Simulation summary

Compound & Space group & Theory & Remark & Formation energy per atom [eV atom⁻¹] & expt. \\
\hline
Al2NP & P-6m2 & rev-vdW-DF2 & - & 0.06 & - \\
orthorhombic ordered Sn$_{0.25}$Si$_{0.75}$O$_2$ & Immm & r2SCAN+rVV10 & doubtful: it includes the strain energy of another functional's geometry & -2.63 & - \\
YZr2Ni3Al3 & Cm & PBE & - & -0.64 & - \\
orthorhombic ordered Zr$_{0.5}$Ti$_{0.5}$Si$_2$ & Amm2 & PBEsol & - & -0.70 & - \\
orthorhombic AgInS$_2$ & Aem2 & revTPSS & doubtful: it includes the strain energy of another functional's geometry & -0.30 & - \\
orthorhombic LaBa$_2$Cu$_3$O$_7$ & - & PBEsol & - & -1.84 & - \\
AgAu2Pt & F-43m & RPBE & - & 0.05 & - \\
HfSiO4 & I41md & MACE-MPA-0 (machine-learned potential) & - & -3.09 & HfSiO4 (I41/amd): formation enthalpy = -2050 kJ/mol (powder, 298 K, drop solution calorimetry) \\
TiSiC2 & P3m1 & PBE & - & -0.16 & - \\
triclinic PbGeSi$_2$N$_4$O$_2$ & P1 & LDA & doubtful: it includes the strain energy of another functional's geometry & -1.08 & - \\
monoclinic NaTlSb$_2$S$_4$ & C2/m & PBEsol & - & -0.51 & - \\
orthorhombic TaW$_3$ & Ama2 & PBE & - & 0.04 & - \\